Computed values

NaYO2 (I41/amd); HSE06@PBE; calculated band-gap energy 5.80 eV
C54 TiSi2 (Fddd), -1% uniaxial strain along [001]; PET-OMat-S (machine-learned potential); strain energy Es 1.619 meV atom⁻¹; uniaxial normal stress (compression negative) -3.665 GPa
Pt2Si3 (P63/mmc), -1% uniaxial strain along [1-100]; PBE; volume 16.2 Å³ per atom
TlSbPF (R3m, no. 160), uniaxial strain ε = +1.5% along [1-100]; rev-vdW-DF2; volume 23.8 Å³ per atom
rock-salt LiI; PBEsol; Hill-averaged Poisson ratio 0.229; isotropic aggregate VP 3.170 km s⁻¹; S-wave velocity of the polycrystalline material 1.879 km s⁻¹; Debye temperature derived from elastic moduli 210.0 K [experiment: Poisson's ratio = 0.264 (single crystal, 300 K), longitudinal speed of sound = 2.85 km/s (298 K), transverse speed of sound = 1.609 km/s (NaCl structure, polycrystal, derived from elastic constants and density, VRH average), Debye temperature = 200.5 K (calorimetric, low-temperature heat capacity)]
Co2NI (P3m1, no. 156); r2SCAN; calculated band-gap energy 0.00 eV
ordered MgGe0.5Si0.5N2 (I-4, no. 82), at 10 GPa; PET-OMat-S (machine-learned potential); volume 10.8 Å³ per atom
ordered WSe1.5Te0.5, 2D form; RPBE; direction-averaged hole mass mh (harmonic mean) 0.457 m0
ordered Ge0.5Si0.5O2 (Cmmm, no. 65), under +3% shear between [010] and [100]; rigid-ion Morse (force field); strain energy Es 3.659 meV atom⁻¹; σ_shear 4.385 GPa
FeScLa2O6 (P-6m2, no. 187), fixed La2ScAlO6 cell; HSE06; highest spin moment of any atom 3.836 μB
NiBr2, 2D form, uniaxially strained in-plane by -1%, normal to a shortest lattice vector; PBEsol; average nearest-neighbour interatomic distance 2.487 Å; thickness between the outermost atoms 2.775 Å; min. Ni–1NN distance 2.487 Å; longest Ni bond length in the first coordination shell 2.499 Å; resulting in-plane strain in the transverse direction 0.277 %
HgCuAg (Imma, no. 74); PW91; near-Fermi-level density of states (DOS, window half-width ≈ 0.2 eV) 0.307 states/eV per atom
ordered NbMoS2.5Se1.5, 2D form; PBEsol+SOC; work function Φ 5.80 eV
NbW3S8 (P-6m2), +2% uniaxial strain along [0001], other dimensions held; RPBE; near-Fermi-level density of states (DOS, window half-width ≈ 0.4 eV) 0.188 states/eV per atom
ordered Sn0.5Ge0.5O2 (Cmmm, no. 65), (001) biaxial strain, ε = +1%; GW (G0W0 from PBE); calculated direct gap Eg,dir 2.502 eV
ScN (P6_3/mmc, no. 194), (0001) plane strained biaxially by +1.5%, remaining dimensions unchanged; PET-OMat-S (machine-learned potential); strain energy Es 6.703 meV atom⁻¹; half-trace of the in-plane stress tensor (compression negative) 5.142 GPa
ordered GeS1.5Se0.5, 2D form; GLLB-SC; calculated band-gap energy 0.70 eV
AlInO3 (Pm-3m, no. 221); LDA; E_f -2.15 eV atom⁻¹
PbCaHf2O6 (P4/mmm); B3LYP; calculated band-gap energy 4.88 eV
cubic BaTiO3 (Pm-3m), -4.5% biaxial strain in the (110) plane, other dimensions held; GLLB-SC; calculated direct gap Eg,dir 3.604 eV [experiment: unstrained BaTiO3 (Pm-3m): band gap = 3.41 eV (thermal gap from high-temperature equilibrium conductivity (above 600 C), conductivity minimum vs PO2)]
ordered Cd0.5Zn0.5S0.5Se0.5 (Pmm2, no. 25), (001) biaxial strain, ε = -0.8%; PBE; longest S bond length in the first coordination shell 2.563 Å; ε⊥ (normal to the (001) plane) 0.987 %
ordered Hf0.5Ti0.5Ge (Pmn2_1, no. 31); r2SCAN (remark: doubtful: it includes the strain energy of another functional's geometry); E_f -0.64 eV atom⁻¹
paraelectric NbLiO3; PW91; E_f -2.65 eV atom⁻¹ [experiment: NbLiO3 (R3c): formation enthalpy = -1338 kJ/mol, or -2.774 eV/atom]
CeOTe (F-43m); PBE+D3(BJ) (remark: doubtful); CBM effective mass 3.73 m0
HfZrPdPtSi2 (Pmc21); optB88-vdW; calculated band-gap energy 0.00 eV
Cu (Fm-3m, no. 225); r2SCAN; volume 11.5 Å³ per atom [experiment: volume = 11.81 Å³/atom (diffraction)]
Sb2Se3 (Pnma), -0.5% uniaxial strain along [001]; HSE06@PBE; calculated direct gap Eg,dir 1.226 eV [experiment: unstrained Sb2Se3 (Pnma): smallest direct gap = 1.22 eV]
Zr2Hf2C3N (R-3m, no. 166), (0001) biaxial strain, ε = -2.4%; PBEsol; volume 11.8 Å³ per atom
PbCdBr4, sheet; HSE06; VBM depth below vacuum 7.33 eV
MoHfO5 (Pmn2_1, no. 31), at 6 GPa; HSE06@PBE; calculated band-gap energy 2.33 eV
AlFe2BiO6 (R3, no. 146); MACE-MPA-0 (machine-learned potential); min. optical phonon freq. at Γ (imag. as negative) 105.2 cm⁻¹
Pt3VSe8 (P2/m, no. 10); r2SCAN; near-Fermi-level density of states (DOS, window half-width ≈ 0.4 eV) 0.278 states/eV per atom; spin polarization near the Fermi level 39.90 %; highest spin moment of any atom 1.729 μB